Relaxed structures from a DFT study of ZnSe (F-43m) with Cl on 6.25% of the Se sites (1.4×10²¹ cm⁻³); periodic array of neutral dopants, at the undoped r2SCAN lattice

They can include metastable forms, forms that only their symmetry keeps from distorting, and reference structures, such as a clean host or a free molecule. Many lattices were held, and may come from another functional.

A doped cell (Zn16Se15Cl), relaxed in r2SCAN on the undoped crystal's lattice:
{"group": "I-43m", "cell": {"a": 11.333}, "sites": [["Cl", "2a", 0, 0, 0], ["Se", "6b", 0, 0, 0.5], ["Se", "24g", 0.0018, 0.2497, 0.2497], ["Zn", "8c", 0.1315, 0.1315, 0.8685], ["Zn", "24g", 0.1235, 0.375, 0.625]]}
